Calculated properties

| Crystal | Space group | Case | observed | Method | Computed band gap [eV] |
|---|---|---|---|---|---|
| ordered Ge₀.₅Si₀.₅O₂ | P4̄2₁m, No. 113 | in the SnSiO₄ lattice | - | HSE06@PBE | 2.51 |
| cubic PdSe₂ | - | -1.5% equibiaxial strain in (110) | unstrained PdSe2 (layered pentagonal, Pbca): band gap = 0.5 eV (optical transmission and reflection) | PBEsol | 0.00 |